Computed values

Task: estimate the PET-OMat-S (machine-learned potential) result for a sheet of SnMgSSe (+2.25% biaxial strain in its plane).
Answer: energy relative to the unstrained cell 10.18 meV/atom and mean in-plane stress, positive in tension 1.919 N/m

Task: estimate the r2SCAN meta-GGA result for monoclinic W2Pt2AlCu [P2_1/m, #11] (-2% biaxial strain in the (001) plane).
Answer: lattice constant a 5.354 Å, lattice constant b 2.692 Å, lattice constant c 12.01 Å, density 16.28 g/cm³, mean distance to the nearest neighbour 2.628 Å and shortest distance from W to its first shell of neighbours 2.674 Å

Q: What does MACE-MPA-0 (machine-learned potential) give for hexagonal Co2Ni2GaSb [P-6m2, #187]?
A: The formation energy is -0.08 eV/atom.

Task: estimate the rVV10 result for hexagonal TiVS2Se2 [P-6m2, #187].
Answer: volume 20.3 Å³/atom

Q: What does r2SCAN meta-GGA give for orthorhombic CrCo4Ga3 [Pmmm, #47] (remark: doubtful)?
A: The density is 8.788 g/cm³, the mean distance to the nearest neighbour is 2.447 Å, the lattice constant a is 2.933 Å, the lattice constant b is 4.003 Å, the lattice constant c is 7.997 Å and the mean distance from the Cr site to its 8 nearest neighbours is 2.495 Å.

Task: estimate the r2SCAN meta-GGA result for hexagonal Ti3Al (trititanium aluminide) [P6_3/mmc, #194].
Answer: volume 16.6 Å³/atom
Measurements on Ti3Al (P63/mmc) find a volume of 16.72 Å³/atom (300 K, diffraction).

Task: estimate the N12 result for tetragonal Ga3AsBi2 [P4/mmm, #123].
Answer: volume 22.1 Å³/atom

Task: estimate the r²SCAN0 result for In2GaBNP3 [P1] (+2% biaxial strain in the (010) plane).
Answer: computed band gap 1.54 eV